{"compound": "CaCuO2", "space_group": "P4/mmm", "method": "PET-OMat-S (machine-learned potential)", "volume [Å³ per atom]": 12.0}
{"compound": "trigonal ScAuSe2", "space_group": "P-3m1, no. 164", "method": "HSE06 hybrid DFT", "density [g/cm³]": 7.687, "mean distance to the nearest neighbour [Å]": 2.758, "lattice constant a [Å]": 3.934, "lattice constant c [Å]": 6.447, "mean distance from the Au site to its 6 nearest neighbours [Å]": 2.841}
{"compound": "triclinic BaSiTe3", "space_group": "P-1, no. 2", "method": "r2SCAN meta-GGA", "remark": "without LO-TO splitting", "top optical phonon [cm⁻¹]": 384}
{"compound": "trigonal KTlS", "space_group": "P3m1, no. 156", "method": "N12", "bulk modulus [GPa]": 14}
{"compound": "tetragonal Ba2MgS2Br2", "space_group": "I4/mmm, no. 139", "system": "-1% biaxial strain in the (100) plane", "method": "r2SCAN meta-GGA", "lattice constant c [Å]": 16.54, "density [g/cm³]": 4.272, "mean distance to the nearest neighbour [Å]": 2.811, "shortest distance from Mg to its first shell of neighbours [Å]": 2.458, "longest distance from Mg to its first shell of neighbours [Å]": 2.499, "strain normal to the (100) plane [%]": 0.625}
{"compound": "hexagonal GeSb4Te7", "system": "+0.8% uniaxial strain along [1-100]", "method": "rVV10", "remark": "without LO-TO splitting", "top optical phonon [cm⁻¹]": 158}
{"compound": "full-Heusler Co2MnGa", "system": "+1% biaxial strain in the (111) plane", "method": "HSE06 hybrid DFT", "calculated band gap [eV]": 0.00, "measured": "unstrained Co2MnGa (L2_1 full Heusler, Fm-3m): band gap = 0 eV (metallic, no gap)"}
{"compound": "BaSiF6", "space_group": "Fm-3m", "method": "PET-MAD-S 1.6 (machine-learned potential)", "shear modulus (Hill average) [GPa]": 11.68, "Young's modulus (Hill average) [GPa]": 32.63, "elastic constant C11 [GPa]": 118.4, "elastic constant C12 [GPa]": 20.01, "elastic constant C44 [GPa]": 1.65, "Poisson's ratio (Hill average)": 0.397}